Calculations on cubic SrNbF6 (Fm-3m, #225) with LDA (remark: without LO-TO splitting) yield a highest Γ-point phonon frequency of 672 cm⁻¹.
Calculations on tetragonal Au3VO4 (I-42m, #121) with MACE-MPA-0 (machine-learned potential) (remark: without LO-TO splitting) yield a highest Γ-point phonon frequency of 760 cm⁻¹.
With r2SCAN, we obtain for cubic WPd12 (Im-3, #204) (remark: without LO-TO splitting) a highest Γ-point phonon frequency of 226 cm⁻¹.
Calculations on tetragonal Cr13CoIr2 (P4/mmm, #123) with MACE-MPA-0 (machine-learned potential) (remark: without LO-TO splitting) yield a highest Γ-point phonon frequency of 259 cm⁻¹.
With PET-OMat-S (machine-learned potential), we obtain for H4MnSb3NS6 (R3) (remark: without LO-TO splitting) a highest Γ-point phonon frequency of 3244 cm⁻¹.
With HSE06+D3(BJ), we obtain for triclinic C13H16Ru (P-1, #2) (at p = 8 GPa) (remark: without LO-TO splitting) a highest Γ-point phonon frequency of 3313 cm⁻¹.
With PBEsol+D3, we obtain for tetragonal SrLiTeF (P4/nmm, #129) (remark: without LO-TO splitting) a highest Γ-point phonon frequency of 412 cm⁻¹.
With MACE-MPA-0+D3(BJ) (machine-learned potential), we obtain for monoclinic Ca2Ti2SnO8 (C2/m, #12) (remark: without LO-TO splitting) a highest Γ-point phonon frequency of 652 cm⁻¹.
With HISS, we obtain for tetragonal LuNiP2 (P4/nmm, #129) (remark: without LO-TO splitting) a highest Γ-point phonon frequency of 359 cm⁻¹.
With r2SCAN+D3(BJ), we obtain for monoclinic C4H10F4GeS2 (P2_1/c, #14) (at p = 4.5 GPa) (remark: without LO-TO splitting) a highest Γ-point phonon frequency of 3221 cm⁻¹.
Calculations on TiNi6Ge6 (P6/mmm) with PET-OMat-S (machine-learned potential) (remark: without LO-TO splitting) yield a highest Γ-point phonon frequency of 342 cm⁻¹.
Calculations on trigonal ScTiHfN (P-3m1, #164) with PBEsol (remark: without LO-TO splitting) yield a highest Γ-point phonon frequency of 543 cm⁻¹.
With PBEsol, we obtain for rhombohedral GeWF6 (R-3, #148) (remark: without LO-TO splitting) a highest Γ-point phonon frequency of 558 cm⁻¹.
Calculations on tetragonal CaCoSb2 (P4/nmm, #129) with SevenNet-0 (machine-learned potential) (remark: without LO-TO splitting) yield a highest Γ-point phonon frequency of 173 cm⁻¹.
Calculations on monoclinic Ca2HgO2Cl2 (C2/m, #12) with MACE-MPA-0+D3(BJ) (machine-learned potential) (remark: without LO-TO splitting) yield a highest Γ-point phonon frequency of 598 cm⁻¹.
Calculations on tetragonal Li2MgTiS4 (I-4, #82) with PET-MAD-S 1.6 (machine-learned potential) (remark: without LO-TO splitting) yield a highest Γ-point phonon frequency of 412 cm⁻¹.
Calculations on orthorhombic Ru2CoAgAl6 (Amm2, #38) with PET-OMat-S (machine-learned potential) (remark: without LO-TO splitting) yield a highest Γ-point phonon frequency of 407 cm⁻¹.
With r2SCAN+D3(BJ), we obtain for triclinic C8H9NSe (P-1, #2) (remark: without LO-TO splitting) a highest Γ-point phonon frequency of 3214 cm⁻¹.
Calculations on tetragonal MnFeCoNi (I-4m2, #119) with LDA (remark: without LO-TO splitting) yield a highest Γ-point phonon frequency of 307 cm⁻¹.
Calculations on CO2-III (Cmce, #64) (+2.25% equibiaxial strain in (010)) with r2SCAN+D3(BJ) (remark: without LO-TO splitting) yield a highest Γ-point phonon frequency of 2389 cm⁻¹. Experiment gives CO2 (alpha-CO2 (cubic), Pa-3) a highest zone-centre phonon of 2344 cm⁻¹ (film, 65 K, infrared transmission spectroscopy).
Calculations on Cs2TaOI5 (I4mm) with PBEsol (remark: without LO-TO splitting) yield a highest Γ-point phonon frequency of 928 cm⁻¹.
With PET-OMat-S (machine-learned potential), we obtain for tetragonal V3W2Al (P4/mmm, #123) (remark: without LO-TO splitting) a highest Γ-point phonon frequency of 333 cm⁻¹.
Calculations on Hf4AuCdC2 (P-6m2) with MACE-MPA-0 (machine-learned potential) (remark: without LO-TO splitting) yield a highest Γ-point phonon frequency of 419 cm⁻¹.
Calculations on tetragonal PbHg4Se5 (I-4m2, #119) with PET-OMat-S (machine-learned potential) (remark: without LO-TO splitting) yield a highest Γ-point phonon frequency of 153 cm⁻¹.